Calculated properties

* B2 PdBe in Pm-3m, cubic: DFT-r2SCAN crystal density 8.62 g/cm3, energy above the convex hull of competing phases -42 meV atom⁻¹, cohesive energy per atom 4.53 eV per atom, density of states at the Fermi level 0.46 per eV per atom [experiment: density = 8.54 g/cm³ (X-ray density)]
* K10Cd2O7 in P-1, triclinic: DFT-r2SCAN formation enthalpy -1.2 eV per atom
* Th2Rh2Pb in C2/c, monoclinic: DFT-r2SCAN crystal density 12.44 g/cm3, energy above the convex hull of competing phases 149 meV atom⁻¹, cohesive energy per atom 5.84 eV per atom, density of states at the Fermi level 0.41 per eV per atom
* TiN on 1.8 nm HfO2 and 0.4 nm SiO2, oxygen plane with 3 N, contact plane with 4 Re: DFT-PBE work of separation W_sep 6.19 J/m^2
* LiPt in P-6m2, hexagonal: DFT-PBE atomic volume 14 Å^3/atom [experiment: volume = 13.62 Å³/atom (diffraction)]
* SnS–SnSe alloy (10% SnSe) doped with Li to 10^19.42 cm⁻³, grown at 200 °C, anion share 1 and a hydrogen partial pressure of 10^−1.5 bar, with a post-growth anneal at 200 °C: r2SCAN (remark: hydrogen from H2 or its compound with the anion, whichever gives it the lower chemical potential) base-10 logarithm of the hole concentration per cm³ 19.43, log₁₀ of the solubility C_sol in cm⁻³ 19.83, supersaturation Δμ -0.0943 eV
* (010) LiRuGe surface in Cmcm, orthorhombic: DFT-r2SCAN E_vac − EF 3.0 eV
* sylvanite AgAuTe4: r2SCAN+rVV10 lowest antisite pair formation energy 0.41 eV
* Ti3Ir9Pt6H2 in C222, orthorhombic, NM calculation: DFT-r2SCAN crystal density 18.66 g/cm3, cohesive energy per atom 6.28 eV per atom, density of states at the Fermi level 0.50 per eV per atom
* La2Pt in Pnma, orthorhombic: DFT-r2SCAN formation enthalpy -0.8 eV per atom
* ScRu2 in P6_3/mmc, hexagonal: DFT-r2SCAN net magnetization 0.0 μB/atom
* ThNb6Sn6 in P6/mmm: DFT-r2SCAN net magnetization 0.0 μB/atom
* Pt3ThS4 in Pm-3n, cubic: r2SCAN+rVV10 atomic volume 19 Å^3/atom
* rock-salt strontium polonide: r2SCAN+rVV10 crystal density 6.23 g/cm3, energy above the convex hull of competing phases -368 meV atom⁻¹, cohesive energy per atom 3.96 eV per atom [experiment: density = 6.3 g/cm³ (halite type)]
* CsSb2Se4 in P-1, triclinic, neutral Se vacancy, Se-rich limit: r2SCAN+rVV10 formation enthalpy 0.7 eV
* HfAu2 in I4/mmm: DFT-r2SCAN atomic volume 18 Å^3/atom
* CaPdF4 in I4/mcm, tetragonal: a learned potential, on slabs that it relaxed and DFT didn't area-weighted surface energy of the Wulff shape (MLIP-relaxed slabs, no DFT relaxation) 0.59 J/m^2, percentage area of the dominant form in the equilibrium habit, from slabs optimised with a machine-learned interatomic potential and not DFT 61 %, flatness of the Wulff polyhedron based on surface slabs relaxed only with a machine-learned force field 1, equilibrium crystal shape (ECS) elongation from MLFF-relaxed slabs without DFT relaxation 1.2, sphericity of the equilibrium crystal shape from slabs relaxed with a machine-learning potential rather than DFT 0.86
* thallic chloride in P-62c, hexagonal: r2SCAN+rVV10 formation enthalpy -0.9 eV per atom [experiment: TlCl3 (monoclinic, C2/m): formation enthalpy = -315 kJ/mol, or -0.816 eV/atom (298 K)]
* Zn2PtCl8 in P-3: rev-vdW-DF2 net magnetization 0.0 μB/atom
* CuMoSe2F in P-6m2: DFT-r2SCAN atomic volume 17 Å^3/atom
* TlBiO2 in P2/c, monoclinic: DFT-HSE06 computed direct band gap 1.76 eV
* zinc fluorotitanate in R-3, rhombohedral: DFT-HSE06 computed direct band gap 6.53 eV
* GaPaTe in I4/mmm, tetragonal: DFT-PBEsol net magnetization 0.0 μB/atom
* Cs3C8 in P-6m2, hexagonal: r2SCAN+rVV10 atomic volume 30 Å^3/atom